Simulation summary

Q: What does PBE+U give for BiV₃Sc₂O₉ (Cmc2₁)?
A: The magnetic moment is 0.00 μB per atom.

Task: estimate the r2SCAN result for 2H-SiC (P63mc) (started as wurtzite).
Answer: density 3.223 g/cm³, mean distance to the nearest neighbour 1.882 Å, lattice constant a 3.074 Å, lattice constant c 5.047 Å and shortest distance from Si to another atom 1.882 Å
In experiments on SiC (P63mc), the density is 3.2 g/cm³ (2H wurtzite, single crystal, X-ray density, X-ray diffraction) and a = 3.082, c = 5.039 Å (α, hexagonal).

Task: estimate the PBEsol result for an isolated sheet of AsSbSeTe₂ (in-plane ε_xx = ε_yy = +3%).
Answer: energy relative to the unstrained cell 14.27 meV/atom and mean in-plane stress, positive in tension 2.543 N/m

Task: estimate the vdW-DF-cx result for Ga₆P₅As (R3).
Answer: theoretical smallest direct gap 1.178 eV

Q: What does LDA give for MgCo₄Ge (P6̄m2) (at 15 GPa)?
A: The density of states within about 0.2 eV of the Fermi level is 1.545 states/eV per atom, the spin polarisation near the Fermi level is -56.89 % and the largest spin moment on one atom is 1.061 μB.

Q: What does AM05 give for C36 Laves phase Co₂Nb (at 20 GPa)?
A: The density of states within about 0.4 eV of the Fermi level is 1.374 states/eV per atom.

Q: What does PBEsol give for Cr₂CN (R3̄m) (alternating spin-up and spin-down (0001) planes)?
A: The volume is 8.4 Å³ per atom.

Q: What does PBE give for Cu2SnS3 (Cc) (+2.4% biaxial strain in the (001) plane)?
A: The energy relative to the unstrained cell is 8.736 meV/atom and the mean in-plane stress, positive in tension is 2.872 GPa.

Task: estimate the PBEsol result for NbTiO₄ (I4̄m2) (uniaxially strained by +3% along [001]).
Answer: lattice constant a 3.869 Å, lattice constant c 9.859 Å, density 4.608 g/cm³, mean distance to the nearest neighbour 1.983 Å, shortest distance from Nb to its first shell of neighbours 1.982 Å and longest distance from Nb to its first shell of neighbours 2.026 Å

Task: estimate the PBEsol result for WSiC₂ (P3m1).
Answer: formation energy 0.22 eV per atom

Q: What does revTPSS give for PdCd3 (Pm-3m) (-1.5% uniaxial strain along [001])?
A: The density of states within about 0.2 eV of the Fermi level is 0.302 states/eV per atom and the mean Fermi velocity is 11.91 10⁵ m/s.

Task: estimate the LDA result for GeSiO4 (Cmmm) (remark: without LO-TO splitting).
Answer: highest zone-center phonon 894 cm⁻¹

Task: estimate the PBE+U result for Ru₃Mn₉Eu₂As₇ (P6̄).
Answer: lattice constant a 9.765 Å and lattice constant c 3.815 Å

Q: What does PBE give for PbTiBa₂O₆ (P4/mmm) (at 10 GPa)?
A: The lattice constant a is 4.102 Å, the lattice constant c is 8.150 Å, the density is 7.578 g/cm³, the mean distance to the nearest neighbour is 2.158 Å, the shortest distance from O to its first shell of neighbours is 1.897 Å and the longest distance from O to its first shell of neighbours is 2.051 Å.

Task: estimate the PBE result for B2 AlFe ((001) biaxial strain, ε = +1.6%).
Answer: density of states within about 0.2 eV of the Fermi level 1.143 states/eV per atom, mean Fermi velocity 2.955 10⁵ m/s, spin polarisation near the Fermi level -76.19 %, largest spin moment on one atom 0.759 μB, energy relative to the unstrained cell 4.684 meV/atom and mean in-plane stress, positive in tension 3.722 GPa
When unstrained AlFe (Pm-3m) is measured, the ordered moment is 0 μB (for Fe).

Task: estimate the PBEsol result for MnPd2 (Pnma) (+2% biaxial strain in the (001) plane, other dimensions held).
Answer: magnetic moment 0.00 μB per atom

Q: What does PBEsol give for corundum-type Ta₂Mg₄O₉ (P3̄c1)?
A: The volume is 10.8 Å³ per atom.
Measurements on Ta2Mg4O9 (P-3c1) find a volume of 10.82 Å³/atom (diffraction).

Task: estimate the PBE+D4 result for AlIn₂AsSb₂ (Imm2) ((100) biaxial strain, ε = +1.2%).
Answer: volume 31.2 Å³ per atom

Q: What does CHGNet 0.3.0 (machine-learned potential) give for NbVO₄ (P4̄2₁m) ((110) biaxial strain, ε = -0.8%)?
A: The energy relative to the unstrained cell is 1.667 meV/atom and the mean in-plane stress, positive in tension is -3.036 GPa.

Q: What does PBE give for Ta₂NbTi₂C₅ (C2/m) ((100) biaxial strain, ε = +2.25%)?
A: The density of states within about 0.2 eV of the Fermi level is 0.343 states/eV per atom, the energy relative to the unstrained cell is 19.40 meV/atom and the mean in-plane stress, positive in tension is 12.78 GPa.

Task: estimate the PBE result for Zr3TiO8 (I-42m) (+1.5% biaxial strain in the (001) plane, other dimensions held).
Answer: energy relative to the unstrained cell 8.145 meV/atom and mean in-plane stress, positive in tension 7.450 GPa

Task: estimate the PET-OMAD-S (machine-learned potential) result for In₃B₄As₃Sb₄ (R3m).
Answer: elastic constant C44 18.91 GPa

Q: What does PBEsol give for ScCu2GaO4 (P-3m1) (at 3 GPa)?
A: The electron effective mass is 0.48 electron masses.

Task: estimate the r2SCAN result for fcc Fe (Fm3̄m) (remark: not the ground state; doubtful).
Answer: elastic constant C11 112.0 GPa, elastic constant C12 202.6 GPa and elastic constant C44 80.60 GPa
Measurements on it find a C11 of 154 GPa (γ (fcc), single crystal, 1428 K, adiabatic, approximate), a C12 of 122 GPa (γ (fcc), single crystal, 1428 K, adiabatic, approximate) and a C44 of 77 GPa (fcc, 1428 K).